First-principles data

CdI2-type SnSe₂, +3% uniaxial strain along [1-100] | PBE+D3(BJ) | volume: 25.8 Å³ per atom [measured: unstrained SnSe2 (P-3m1): volume = 25.73 Å³/atom (diffraction)]
NbZr₂O₆ (I4/mmm), +3.6% biaxial strain in the (110) plane | GGA-PBEsol | volume: 11.2 Å³ per atom
AgIn₂ (R3̄m) | GGA-PBE | volume: 23.8 Å³ per atom [measured: AgIn2 (I4/mcm): volume = 22.17 Å³/atom (diffraction)]
WMoS4 (P-6m2), +2.4% uniaxial strain along [0001] | PBE+D3(BJ) (remark: without LO-TO splitting) | top optical phonon: 466 cm⁻¹